Computed values

Crystal  Symmetry  System  experimental value  Functional  Remark  Result
Si3Sn2Ge  Cm  -  -  GW (G0W0@PBE)  -  calculated band gap 0.58 eV
Hf3C2N  I4/mmm  (001) surface, 20.6 Å film  -  WC  -  density of states within about 0.2 eV of the Fermi level 0.181 states/eV per atom
LaNi2P2  I4/mmm, No. 139  Pt substituting for Ni, substitution level 1/10  -  DFT-PBE  -  density of states within about 0.4 eV of the Fermi level 0.465 states/eV per atom
LiHgP  R3m  neutral Li vacancy, under +3% of biaxial strain in the (111) plane, 24-atom cell, from the pure elements  -  PET-OMat-S+D3(BJ) (machine-learned potential)  -  formation energy 1.77 eV
AuGaGeTe2Se2  C2  -  -  PBE+D3(BJ)  doubtful: it includes the strain energy of another functional's geometry  formation energy -0.18 eV per atom
rock-salt MgO (110) surface  -  6.0-Å-thick slab  MgO (Fm-3m): mean surface energy = 1.2 J/m² (approximate)  DFT-PBEsol  doubtful: it includes the strain energy of another functional's geometry  surface energy 2.52 J/m²
AgCuCl2 (11-20) surface  P3m1, No. 156  7.9-Å-thick slab  -  DFT-PBE  -  electron affinity 4.11 eV
Ga2Al3As5  Imm2  (100) surface, 4.1 Å film  -  DFT-PBE  -  calculated smallest direct gap 1.823 eV
Ga4AlPN4  Imm2  -  -  DFT-PBEsol  -  energy of mixing from Ga4AlP5 and Ga4AlN5 in the Imm2 structure 170.4 meV/atom
Al5PAs3Sb (010) surface  Imm2, No. 44  6.1-Å-thick slab  -  DFT-r2SCAN  doubtful: it includes the strain energy of another functional's geometry  surface energy 0.87 J/m²
Al2Cu  P-3m1  (10-10) surface, 7.5 Å film  -  DFT-PBE  -  work function 4.13 eV
Cd2SnO4  Pbam, No. 55  -  a = 5.546, b = 9.888, c = 3.193 Å (diffraction, on the paper's own axes)  DFT-PBEsol  -  lattice constant a 5.578 Å; lattice constant b 9.918 Å; lattice constant c 3.199 Å; density 7.647 g/cm³; mean distance to the nearest neighbour 2.132 Å; shortest distance between two atoms 2.059 Å
Hf2AuAl3  R-3m, No. 166  neutral Al-on-Hf antisite, 24-atom host supercell  -  DFT (LDA)  -  mean outward shift of the defect site's first shell of neighbours 0.010 Å; largest shift of a host atom 0.096 Å
In4AlGaP4As2  C222, No. 21  -  -  DFT-PBEsol  -  hole mass (harmonic mean over directions) 0.125 m_e; shear modulus (Hill average) 33.99 GPa; Young's modulus (Hill average) 87.46 GPa; highest zone-centre vibration of the computed cell 382.6 cm⁻¹; energy of mixing from In2GaP2As and In2AlP2As in the I-4m2 structure 0.700 meV/atom
Ta2NbWO8  Pmmm  -  -  CHGNet 0.3.0 (machine-learned potential)  doubtful: it relaxed to a cell whose proportions differ from the given one's by over 8%  volume 12.4 Å³ per atom
W3S3TeSe2  Cm  sheet, 2 layers  -  HSE06@PBE  -  calculated smallest direct gap 1.161 eV